According to PBEsol, a neutral v_Ga center (site 2 of 4) in AlGa2N3 (No. 156) (48-site supercell, all Δμ = 0 relative to the elemental phases) has a defect formation enthalpy ΔHf of 7.50 eV.

At the r2SCAN+rVV10 level, SbBN2 (No. 156) (remark: doubtful: the average over energy may be far from the value at the Fermi level itself, and can even change the other way) shows a N(E) within ~0.4 eV of EF of 0.012 states/eV per atom.

At the PBE+D3(BJ) level, a neutral Se-on-W antisite (site 2 of 2) in TaW3Se8 (P-6m2) (36-atom cell, from the pure elements) shows a defect formation enthalpy ΔHf of 4.37 eV.

According to WC, As substituting for Se (site 2 of 4) in MgCd4SSe4 (Imm2) (25% As) (remark: doubtful) has a calculated largest Eg near the Fermi energy of 0.224 eV.

According to PBEsol, the Al2AsSb(11-20) surface (No. 160) (film thickness 18.7 Å) has an electron affinity χ of 4.40 eV.

According to PBE, thallium trifluoride (No. 167) has a volume per atom of 17.4 Å^3/atom. Measurements on TlF3 (Pnma) find a volume of 12.25 Å³/atom (diffraction).

According to PBEsol, the (101) surface of Ta2Co (I4/mcm) (5.7 Å film) has a work function of 4.31 eV.

According to PBE, the AlGa2NP2(100) surface (No. 44) (film thickness 3.6 Å) has a surface energy γ of 0.61 J/m2.